DFT results

| Formula | Symmetry | System | experimental value | Theory | Remark | Result |
|---|---|---|---|---|---|---|
| NaCuHgGeSSe3 | P1 | - | - | SevenNet-0 (machine-learned potential) | - | mean atomic volume 25.9 Å³ per atom |
| Li3PSe4 | I-42m | - | - | GGA-PBEsol | - | mean atomic volume 22.4 Å³ per atom |
| Ga6P2As3Sb | P3m1 | - | - | MS1 | - | mean atomic volume 23.1 Å³ per atom |
| ZrNi2Si2 | I4/mmm | (001) biaxial strain, ε_∥ = +2.4%, ε_⊥ = 0 | - | SevenNet-l3i5 (machine-learned potential) | without LO-TO splitting | ω_max(Γ) 447 1/cm |
| Cu2AlBSe4 | I-4 | +3% uniaxial strain along [001] | - | HSEsol | - | mean atomic volume 19.0 Å³ per atom |
| A15 Nb3Sb | - | +1.2% equibiaxial strain in (110) | unstrained Nb3Sb (Pm-3n): resistivity = 70 μΩ cm (single crystal, 295 K, spot-welded leads) | GGA-PBEsol | - | resistivity ρ at 300 K 62.5 micro-ohm cm |
| Ba2SrAs2 | P-3m1 | +0.75% equibiaxial strain in (0001) | - | GGA-PBEsol | - | strain-induced change in total energy 0.802 meV per atom; mean biaxial stress (tension positive) 0.490 GPa |
| Y2ScZn3 | P4/mmm | - | - | HSE | - | calculated band gap E_g 0.00 eV |
| Cs4Cu3AgPo4 | I-42m | - | - | r²SCAN | - | mean atomic volume 35.7 Å³ per atom |
| RbCa2BO3Br2 | R32 | - | - | SevenNet-l3i5 (machine-learned potential) | - | mean atomic volume 30.5 Å³ per atom |
| fluorite-type CoSi2 | Fm-3m | -2% uniaxial strain parallel to [111] | - | rVV10 | - | density of states within about 0.2 eV of the Fermi energy 0.360 states/eV per atom; average v_F 7.158 10⁵ m/s; strain-induced change in total energy 4.171 meV per atom; uniaxial stress (+ tensile, − compressive) -4.899 GPa |
| cubic double perovskite Sr2AlTaO6 | - | - | - | LDA | - | calculated band gap E_g 3.66 eV |
| ordered Ba0.5Sr0.5MgSe0.5S1.5 | Pmm2 | - | - | r²SCAN+D3(BJ) | - | m_e* 0.47 m_e |
| ordered ZrGeTe0.5Se0.5 | P4mm | - | - | HSE | - | mean atomic volume 20.5 Å³ per atom |
| HfRuRh2B | P4/mmm | - | - | OFR2 | - | density of states within about 0.2 eV of the Fermi energy 0.572 states/eV per atom |
| Mg3Zn4O7 | R3m | (0001) biaxial strain, ε_∥ = +3%, ε_⊥ = 0 | - | MACE-MPA-0 (machine-learned potential) | - | strain-induced change in total energy 18.63 meV per atom; mean biaxial stress (tension positive) 7.446 GPa |
| NaErPoTe | R-3m | - | - | GGA-PBEsol | not the ground state | total magnetic moment per atom 0.69 μ_B/atom |
| ordered HgS0.5Se0.25Te0.25 | R3m | - | - | LDA+U | - | calculated band gap E_g 0.00 eV |
| MoCuFeAl | P4mm | - | - | r²SCAN | - | mean atomic volume 12.6 Å³ per atom |
| HfNb3N4 | Pmm2 | - | - | rSCAN | - | density of states within about 0.2 eV of the Fermi energy 0.375 states/eV per atom |
| Al2GaPO7 | Cm | - | - | r²SCAN+D4 | doubtful | hole effective mass (harmonic mean over directions) 3.466 m_e |
| Sn4Se2STe | Cmmm | on the lattice of Pb4Se2STe | - | GGA-PBEsol | without LO-TO splitting | ω_max(Γ) 143 1/cm |
| ordered AgAlS0.5Te0.5Se | C2 | - | - | GGA-PBEsol | - | ΔE_f -0.54 eV atom⁻¹ |
| TiFeO3 | R3c | - | TiFeO3 (ilmenite, R-3): highest zone-centre phonon = 681.7 cm⁻¹ (300 K, Raman spectroscopy) | SevenNet-0 (machine-learned potential) | without LO-TO splitting | ω_max(Γ) 687 1/cm |